{"formula": "BiSeBr (bismuth selenobromide)", "sg": "P63mc", "case": "ε_biax = +0.75% in the (0001) plane", "xc": "PET-MAD-S 1.6+D3(BJ) (machine-learned potential)", "remark": "without LO-TO splitting", "ω_max(Γ) [cm^-1]": 186, "observed": "BiSeBr (Pnma): highest zone-centre phonon 180 cm⁻¹ (film, Raman)"}
{"formula": "Ag-La-Sn compound AgLaSn", "sg": "I4/mmm", "xc": "MS-PBEl", "remark": "doubtful: it includes the strain energy of another functional's geometry", "E_f [eV per atom]": -0.56}
{"formula": "Na2In2OSe3", "sg": "C2", "case": "lattice parameters set to Na2Ga2OSe3 values", "xc": "DFT-HSE06", "lowest optical phonon frequency at Γ (imaginary shown as negative) [cm^-1]": 59.81}
{"formula": "copper cadmium indium sulfide (CuCdInS3)", "sg": "Cm", "xc": "PET-OMAD-S (machine-learned potential)", "bulk modulus K [GPa]": 67}
{"formula": "BN", "sg": "F-43m", "case": "-2.4% uniaxial strain along [001]", "xc": "non-SCC DFTB (tight binding)", "strain energy [meV/atom]": 7.270, "σ_uniaxial (tensile > 0) [GPa]": -15.38}
{"formula": "Ba-Zn-Al compound BaZn2Al", "sg": "R-3m", "xc": "DFT (LDA)", "density of electronic states g(E) within roughly 0.2 eV on either side of the Fermi level [states/eV per atom]": 0.638, "average vF [10⁵ m/s]": 4.912}
{"formula": "HfZrCo4", "sg": "F-43m", "xc": "DFT-r2SCAN", "V/N [A^3/atom]": 13.2}
{"formula": "LiPF6 (lithium hexafluorophosphate)", "sg": "Fm-3m", "xc": "DFT (LDA)", "computed energy band gap [eV]": 7.75}
{"formula": "Li2RhIn", "sg": "F-43m", "case": "on the lattice of Li2AgIn", "xc": "HISS", "density of electronic states g(E) within roughly 0.2 eV on either side of the Fermi level [states/eV per atom]": 0.328, "average vF [10⁵ m/s]": 8.467}
{"formula": "Pt-Pb compound Pt4Pb", "sg": "I4/m", "xc": "PET-MAD-S 1.6 (machine-learned potential)", "E_f [eV per atom]": -0.04}
{"formula": "InGa5As3Sb3", "sg": "P3m1", "xc": "DFT-PBEsol", "remark": "doubtful: differences from other cells or methods may come from unequal k-meshes, smearings or other settings; without LO-TO splitting", "ω_max(Γ) [cm^-1]": 255}
{"formula": "Si4C3Ge", "sg": "P-43m", "xc": "DFT-PBEsol", "remark": "without LO-TO splitting", "ω_max(Γ) [cm^-1]": 650}
{"formula": "6H-SiC", "sg": "P63mc", "case": "+1.6% biaxial strain in the (0001) plane", "xc": "DD-PBE0", "computed energy band gap [eV]": 2.84, "observed": "unstrained SiC (6H, P63mc): band gap 3.03 eV"}
{"formula": "barium silver nitride (Ba2AgN)", "sg": "R3m", "xc": "PET-OMat-S (machine-learned potential)", "polycrystalline shear modulus in the Voigt-Reuss-Hill approximation [GPa]": 12.45, "Young's modulus (Voigt–Reuss–Hill average) [GPa]": 32.69, "elastic tensor component C11 [GPa]": 42.54, "elastic tensor component C12 [GPa]": 25.54, "elastic tensor component C13 [GPa]": 16.99, "elastic tensor component C33 [GPa]": 57.78}
{"formula": "barium cobalt germanide (BaCo2Ge2)", "sg": "I4/mmm", "xc": "HSEsol", "lowest optical phonon frequency at Γ (imaginary shown as negative) [cm^-1]": 109.3}
{"formula": "cesium iridium selenide (CsIrSe2)", "sg": "P-3m1", "xc": "r2SCAN+D3(BJ)-ATM", "E_f [eV per atom]": -0.74}